First-principles data

| crystal | symmetry | system | method | remark | result | expt. |
|---|---|---|---|---|---|---|
| monoclinic NbPrO4 | - | - | HSE06 hybrid DFT | 4f levels left out | calculated band gap 5.40 eV | - |
| Si3O6I | C2/m | gap: G0W0, wavelength: 589, thickness: 500 | G0W0@r2SCAN | - | one-shot GW gap E_g to which the spectrum is adjusted 4.51 eV | - |
| Ta2Se | P4/nmm | - | optB86b-vdW | - | V/N 18.9 Å^3/atom | volume 18.67 Å³/atom (diffraction) |
| ZnGeSe3 | I-42d | - | HSE06 hybrid DFT | - | calculated direct band gap 1.81 eV | - |
| BeCdO2 | I-42d | - | HSE06 hybrid DFT | - | V/N 10.3 Å^3/atom | - |
| Na3BaCa3 | P-6m2 | (0001) surface | r2SCAN meta-GGA | - | E_vac − E_F 2.61 eV | - |
| Mg4CuO5 | C2 | - | r2SCAN+U | - | bulk modulus B 166 GPa | - |
| Pt2TiO6 | Pbcn | temperature: 300 | r2SCAN+U | - | c-axis lattice thermal conductivity at room temperature from the Boltzmann transport equation with r2SCAN+U 33.03 W/mK | - |
| (11-1)-oriented BiGeO4 surface | P2/c | - | r2SCAN+rVV10 | - | E_vac − E_F 6.65 eV | - |
| Zr3Nd2O9 | P-1 | - | HSEsol | 4f levels left out | calculated band gap 5.22 eV | - |
| (10-17)-oriented Zr2N surface | R-3m | - | r2SCAN+rVV10 | - | surface formation energy 2.10 J m⁻² | - |
| Ag2AuGe2Si3P6 | I-42m | (211) surface | r2SCAN meta-GGA | may be polar | surface formation energy 1.01 J m⁻² | - |